AK13 run on RaMgPH in P3m1, +0.5% biaxial strain in the (0001) plane finished: mean electronic relative permittivity = 5.599, long-wavelength refractive index (mean over directions) = 2.366, birefringence (extraordinary less ordinary index) = -0.071
GGA-PBEsol run on Ag2GaAlO4 in Pmma (remark: doubtful) finished: mean electronic relative permittivity = 6.162, mean lattice thermal conductivity at 300 K = 21.79 W/(m K), mean lattice thermal conductivity at 300 K with a single isotope of each element = 22.11 W/(m K), long-wavelength refractive index (mean over directions) = 2.482
r2SCAN+D3(BJ) run on Cs2SbO3F in I4mm finished: mean electronic relative permittivity = 3.478, long-wavelength refractive index (mean over directions) = 1.865, birefringence (extraordinary less ordinary index) = -0.159
r2SCAN+D3(BJ)-ATM run on Y2VAsO8 in I-4m2 finished: mean electronic relative permittivity = 3.652, long-wavelength refractive index (mean over directions) = 1.911, birefringence (extraordinary less ordinary index) = 0.158
r²SCAN run on Tl2In3Cl2Br3 in Cm finished: mean electronic relative permittivity = 5.044, long-wavelength refractive index (mean over directions) = 2.246
GGA-PBEsol run on Ca2In4S7O in R3m (remark: doubtful) finished: mean electronic relative permittivity = 6.136, long-wavelength refractive index (mean over directions) = 2.477
r2SCAN+D3(BJ)-ATM run on Sr2AuBiO6 in C2/m finished: mean electronic relative permittivity = 4.952, long-wavelength refractive index (mean over directions) = 2.225
r2SCAN+D3(BJ)-ATM run on MgGa4O7 in C2/c, at 1.5 GPa finished: mean electronic relative permittivity = 3.213, long-wavelength refractive index (mean over directions) = 1.792
EV93 run on HgCd2S2Se in I-4m2 (remark: doubtful) finished: mean electronic relative permittivity = 6.732, long-wavelength refractive index (mean over directions) = 2.595
r2SCAN+D3(BJ)-ATM run on aluminum sulfide in Cc finished: mean electronic relative permittivity = 4.477, long-wavelength refractive index (mean over directions) = 2.116
r2SCAN+D3(BJ)-ATM run on tetragonal perovskite strontium zirconate finished: mean electronic relative permittivity = 4.246, long-wavelength refractive index (mean over directions) = 2.061, birefringence (extraordinary less ordinary index) = 0.027
GGA-PBEsol run on Cs2TaOBrCl4 in I4mm finished: mean electronic relative permittivity = 3.012, long-wavelength refractive index (mean over directions) = 1.736, birefringence (extraordinary less ordinary index) = -0.043
HLE16 run on Sr5Se4Te in Immm finished: mean electronic relative permittivity = 4.289, long-wavelength refractive index (mean over directions) = 2.071
AK13 run on chalcopyrite zinc silicon nitride finished: mean electronic relative permittivity = 4.683, long-wavelength refractive index (mean over directions) = 2.164, birefringence (extraordinary less ordinary index) = -0.025; vs observed: ZnSiN2 (Pna21): refractive index = 2.205 (film, at 676.4 nm, along c, TE max guided mode, assumed to be n_z)
SOGGA run on CaZrTi2O7 in C2 finished: mean electronic relative permittivity = 4.444, long-wavelength refractive index (mean over directions) = 2.108
GGA-PBEsol run on K4Ta3NbO12 in Im-3m finished: mean electronic relative permittivity = 5.690, long-wavelength refractive index (mean over directions) = 2.385, birefringence (extraordinary less ordinary index) = 0.000; vs observed: KTa0.75Nb0.25O3 (alloy, Pm-3m): refractive index = 2.2587 (at 633 nm)
r²SCAN run on CuNbO3 in C2/m, +0.8% biaxial strain in the (001) plane (remark: doubtful) finished: mean electronic relative permittivity = 5.767, long-wavelength refractive index (mean over directions) = 2.401
r2SCAN+D3(BJ)-ATM run on InGaAs2O8 in C2 finished: mean electronic relative permittivity = 2.942, long-wavelength refractive index (mean over directions) = 1.715
GGA-PBEsol run on AlInGa4P2As4 in C222 (remark: doubtful) finished: mean electronic relative permittivity = 12.18, long-wavelength refractive index (mean over directions) = 3.490
GGA-PBEsol run on Zn4Si3GeN8 in P1 finished: mean electronic relative permittivity = 5.372, long-wavelength refractive index (mean over directions) = 2.318
GGA-PBEsol run on Na2Be2SbAs in P-3m1, 2 + 2 superlattice (remark: doubtful) finished: mean electronic relative permittivity = 9.408, long-wavelength refractive index (mean over directions) = 3.067
r2SCAN+D3(BJ) run on Ba3SrI4Br4 in Pm finished: mean electronic relative permittivity = 3.807, long-wavelength refractive index (mean over directions) = 1.951
GGA-PBEsol run on LiAg2NbSe2S2 in P2 finished: mean electronic relative permittivity = 4.828, long-wavelength refractive index (mean over directions) = 2.197
GGA-PBEsol run on CsRbNa2Cd2O4 in Cm (remark: doubtful) finished: mean electronic relative permittivity = 4.132, long-wavelength refractive index (mean over directions) = 2.033